Calculated properties

GGA-PBE gives MgZnO2 [P3m1] (-2% biaxial strain in the (10-10) plane) a low-frequency dielectric constant of 7.7. PBE+D2 predicts that sodium chloride [No. 194] (started as wurtzite) has a low-frequency dielectric constant of 3.8. Experimentally, NaCl (phase not stated) has a static permittivity of 5.9 (at 60 Hz). GGA-PBE gives dolomite-type B₂CaO₆Sn a low-frequency dielectric constant of 9.2. GGA-PBEsol predicts that InN₂Sc [No. 31] (+1.6% uniaxial strain along [001]) has a low-frequency dielectric constant of 12.5. GGA-PBEsol predicts that K2TiF6 [P-3m1] (+3% shear strain between [11-20] and [1-100]) has a low-frequency dielectric constant of 9.9. GGA-PBEsol predicts that lithium bismuthide [No. 194] (remark: doubtful) has a low-frequency dielectric constant of 13.9. GGA-PBEsol predicts that rhombohedral lanthanum aluminate [No. 167] has a low-frequency dielectric constant of 26.6. When it is measured, the static permittivity is 23.4 (rhombohedral perovskite, ceramic, 298 K, microwave frequency). GGA-PBEsol predicts that LiZnP [F-43m] (+1% biaxial strain in the (001) plane) has a low-frequency dielectric constant of 15.6. As measured, unstrained LiZnP (zincblende, F-43m) has a static permittivity of 9.6. GGA-PBE predicts that germanium nitride [No. 220] has a low-frequency dielectric constant of 12.3. In the lab, Ge3N4 (amorphous) shows a static permittivity of 8 (CVD film). r2SCAN meta-GGA gives cubic perovskite rubidium zinc fluoride a low-frequency dielectric constant of 7.5. GGA-PBEsol predicts that BiCa₂Cl [No. 156] (remark: doubtful) has a low-frequency dielectric constant of 12.2. PBE+D3(BJ) predicts that MoSSe [No. 187] (-2.4% biaxial strain in the (0001) plane, other dimensions held) (remark: doubtful) has a low-frequency dielectric constant of 14.4. GGA-PBEsol gives delafossite CuO₂Sc [No. 166] (at 3 GPa) a low-frequency dielectric constant of 13.0. GGA-PBE predicts that layered hexagonal aluminum nitride [No. 194] (remark: doubtful) has a low-frequency dielectric constant of 29.1. Experiment gives AlN (hexagonal, P63mc) a static permittivity of 8.9 (at 1 MHz). GGA-PBEsol predicts that AlBNP [No. 160] has a low-frequency dielectric constant of 9.9. GGA-PBEsol gives spinel MgO₄Rh₂ (remark: doubtful) a low-frequency dielectric constant of 10.8. PBE+D3(BJ) predicts that CdI2-type SiS2 [P-3m1] has a low-frequency dielectric constant of 11.7. PBE+D3(BJ) gives InAlS3 [Cm] (-3% uniaxial strain along [010]) a low-frequency dielectric constant of 21.4. PBE+D3(BJ) predicts that cubic lithium iodide has a low-frequency dielectric constant of 13.2. In experiments on it, the static permittivity is 16.85. GGA-PBEsol predicts that Au₃CsSe₂ [No. 164] (-2.25% biaxial strain in the (10-10) plane, other dimensions held) has a low-frequency dielectric constant of 9.7. GGA-PBEsol predicts that CdK₂O₆Se₂ [No. 166] (on the lattice of Rb2CdSe2O6) has a low-frequency dielectric constant of 13.8. GGA-PBEsol gives beta-lithium nitride a low-frequency dielectric constant of 13.1. When Li3N (P6/mmm) is measured, the static permittivity is 6 (along c, infrared reflectivity). r2SCAN meta-GGA predicts that silver orthovanadate [No. 15] has a low-frequency dielectric constant of 10.4. In the lab, it shows a static permittivity of 13 (polycrystal, 92% dense, 298 K, AC impedance spectroscopy). GGA-PBEsol predicts that antifluorite Li2Te [Fm-3m] (-4.5% uniaxial strain along [001], other dimensions held) has a low-frequency dielectric constant of 8.0. GGA-PBEsol predicts that BrFPb [No. 129] (on the lattice of PbFCl) has a low-frequency dielectric constant of 24.7. GGA-PBEsol gives B1 rubidium chloride a low-frequency dielectric constant of 5.4. As measured, it has a static permittivity of 4.91 (298 K, at 5 kHz). GGA-PBE gives half-Heusler FeSbTa (+3% uniaxial strain along [110]) a low-frequency dielectric constant of 37.7. GGA-PBE gives alpha-LiAlO2 [R-3m] (+1.2% biaxial strain in the (0001) plane) a low-frequency dielectric constant of 13.8. GGA-PBE gives cubic K2SiF6 [Fm-3m] (+1.6% uniaxial strain along [001], other dimensions held) a low-frequency dielectric constant of 6.4. GGA-PBEsol predicts that lanthanum yttrium oxide [No. 156] (+3% uniaxial strain along [11-20], other dimensions held) has a low-frequency dielectric constant of 25.2. When LaYO3 (Pnma) is measured, the static permittivity is 29 (film, La2O3 and Y2O3 combined 1:1). GGA-PBEsol gives AlGaN₂ [No. 156] (+2.4% biaxial strain in the (0001) plane, other dimensions held) a low-frequency dielectric constant of 10.2. PBE+D3(BJ) predicts that tetragonal BiOCl [P4/nmm] (+2% uniaxial strain along [001], other dimensions held) has a low-frequency dielectric constant of 42.6.